{"formula": "ordered Sn0.5Ge0.5O2", "sg": "Cmmm", "case": "(100) surface plane, t_film = 6.5 Å", "xc": "HSE06@PBE", "theoretical smallest direct gap [eV]": 2.702}
{"formula": "alpha-PtO2", "sg": "P6_3mc", "xc": "PBE0@PBE", "theoretical smallest direct gap [eV]": 4.218}
{"formula": "MgCdZnTe3", "sg": "P3m1", "case": "(11-20) surface, 6.8 Å film", "xc": "PBE0@PBE", "theoretical smallest direct gap [eV]": 3.246}
{"formula": "HfSiC2", "sg": "R3m", "case": "(11-20) surface plane, t_film = 9.9 Å", "xc": "RPBE", "theoretical smallest direct gap [eV]": 0.937}
{"formula": "CuPt-ordered Ga0.5Al0.5As", "case": "(11-20) surface plane, t_film = 10.0 Å", "xc": "HSE06@PBE", "theoretical smallest direct gap [eV]": 1.800}
{"formula": "ordered Hf0.5Ti0.5S2", "sg": "Cmmm", "case": "(010) surface plane, t_film = 12.6 Å", "xc": "HSE06", "theoretical smallest direct gap [eV]": 0.561}
{"formula": "In3PAs2", "sg": "C222_1", "case": "(110) surface plane, t_film = 17.1 Å", "experimental value": "bulk In3PAs2 (alloy, F-43m): band gap 0.7 eV (0 K, transmission edge and photoluminescence)", "xc": "TPSS", "theoretical smallest direct gap [eV]": 0.955}
{"formula": "BN", "sg": "P-6m2", "case": "sheet, 2-layer slab", "experimental value": "BN (hexagonal (h-BN), P63/mmc): smallest direct gap 6.4 eV (film, 300 K, photocurrent spectroscopy)", "xc": "non-SCC DFTB+LJ (tight binding)", "theoretical smallest direct gap [eV]": 3.926}
{"formula": "HgGeSe2", "sg": "Pmn21", "case": "(100) surface, 7.8 Å film", "xc": "HSE06", "theoretical smallest direct gap [eV]": 0.814}
{"formula": "marcasite-type RuSb2", "case": "(010) surface plane, t_film = 13.3 Å", "experimental value": "bulk RuSb2 (orthorhombic marcasite-type, Pnnm): smallest direct gap 0.79 eV (single crystal, along c, infrared reflectivity)", "xc": "r2SCAN", "remark": "doubtful: the gap is so narrow that the bands may be crossed or inverted", "theoretical smallest direct gap [eV]": 0.308}
{"formula": "PbSnBr6 (lead tin bromide)", "sg": "R3", "case": "sheet, 2-layer slab", "xc": "HSEsol", "theoretical smallest direct gap [eV]": 2.595}
{"formula": "Sc4InN5", "sg": "Immm", "case": "(010) surface, 4.6 Å film", "xc": "rVV10", "theoretical smallest direct gap [eV]": 1.102}
{"formula": "ordered Sn0.4Ge0.6Se0.2Te0.8", "sg": "Cm", "case": "(010) surface plane, t_film = 8.5 Å", "xc": "PBEsol", "remark": "doubtful: the k-mesh, or the interpolation on it, may be too coarse", "theoretical smallest direct gap [eV]": 0.506}
{"formula": "Al3PAs2", "sg": "Cc", "case": "(010) surface plane, t_film = 11.9 Å", "xc": "HSE06@PBE", "theoretical smallest direct gap [eV]": 2.127}
{"formula": "ordered In0.25Ga0.25Al0.5Sb", "sg": "Cm", "case": "(010) surface plane, t_film = 4.4 Å", "xc": "PBE+D3", "theoretical smallest direct gap [eV]": 1.457}
{"formula": "2H-WTe2", "sg": "P6_3/mmc", "xc": "HSEsol", "theoretical smallest direct gap [eV]": 1.457}
{"formula": "BiInSe3 (bismuth indium selenide)", "sg": "C2/m", "case": "sheet, layer count 1", "xc": "HSE06@PBE", "theoretical smallest direct gap [eV]": 1.060}
{"formula": "MoSSe", "sg": "P-3m1", "xc": "HSE06@PBE", "theoretical smallest direct gap [eV]": 2.200}
{"formula": "cuprite-type Ag2O", "case": "(111) surface plane, t_film = 5.4 Å", "experimental value": "bulk Ag2O (Pn-3m): band gap 1.2 eV", "xc": "PBEsol", "theoretical smallest direct gap [eV]": 0.735}
{"formula": "ordered PbS0.5Te0.5", "sg": "R-3m", "case": "(11-20) surface plane, t_film = 4.4 Å", "xc": "r2SCAN", "theoretical smallest direct gap [eV]": 1.889}
{"formula": "BaAg2S2", "sg": "P-3m1", "case": "(11-20) surface, 4.3 Å film", "xc": "PBE0@PBE", "theoretical smallest direct gap [eV]": 3.041}
{"formula": "delafossite AgAlO2", "sg": "R-3m", "case": "(11-20) surface, 7.2 Å film", "xc": "LDA", "theoretical smallest direct gap [eV]": 1.412}
{"formula": "BeCdSn2P4 (beryllium cadmium tin phosphide)", "sg": "I-4", "case": "(100) surface plane, t_film = 5.7 Å", "xc": "PBE", "theoretical smallest direct gap [eV]": 0.992}
{"formula": "chalcopyrite CuInSe2", "sg": "I-42d", "experimental value": "band gap 1.04 eV (chalcopyrite)", "xc": "HSE06", "theoretical smallest direct gap [eV]": 0.773}